Calculated properties

tetragonal Ir₂PtAl₃ (space group P4/mmm, no. 123) / SevenNet-l3i5 (machine-learned potential) / min. optical phonon freq. at Γ (imag. as negative): 34.85 cm-1
cubic Fe₃Si (space group Fm-3m, no. 225) / WC / density of states N(E) averaged over approximately EF ± 0.2 eV: 0.965 states/eV per atom / avg. Fermi velocity vF: 1.838 10⁵ m/s / spin polarization near the Fermi level: 26.16 % / max. atomic spin moment ms: 2.374 Bohr magnetons [experiment: ordered moment 1.35 μB (DO3 ordered, for Fe, polarized neutron diffraction)]
tetragonal MgIn₂SiN₄ (space group I-42m, no. 121) / DFT-r2SCAN / bulk modulus: 161 GPa
tetragonal Mn₂Pd₃Al (space group P4mm, no. 99), spin-polarized, FM / DFT-PBEsol / volume per atom: 14 Å³/atom
cubic KAl₆ (space group Pm-3m, no. 221) / DFT-r2SCAN / density of states N(E) averaged over approximately EF ± 0.2 eV: 0.559 states/eV per atom / elastic modulus C11: 63.55 GPa / elastic modulus C12: 16.27 GPa / elastic modulus C44: 0.62 GPa
orthorhombic TaNi₂ (space group Cmmm, no. 65) / WC (remark: doubtful: it includes the strain energy of another functional's geometry) / heat of formation: -0.2 eV atom⁻¹
triclinic CsPH (space group P1, no. 1) / DFT-PBEsol / volume per atom: 31 Å³/atom
tetragonal CaMg₂AgSi (space group I4mm, no. 107), using the BaMg₂AgSi cell parameters / DFT-r2SCAN / density of states N(E) averaged over approximately EF ± 0.2 eV: 0.413 states/eV per atom
trigonal Ge₃Sn₂S₃Se₇ (space group P3m1, no. 156) / rev-vdW-DF2 / volume per atom: 23 Å³/atom
monoclinic Zn₂Si₂P₃Sb (space group C2, no. 5) / PET-OMat-S (machine-learned potential) / volume per atom: 21 Å³/atom
orthorhombic BaCoBi₂ (space group Cmcm, no. 63) / DFT-PBEsol / magnetic moment per atom: 0.1 μ_B/atom
cubic perovskite RbMgF₃ (space group Pm-3m, no. 221) / SevenNet-0 (machine-learned potential) / volume per atom: 14 Å³/atom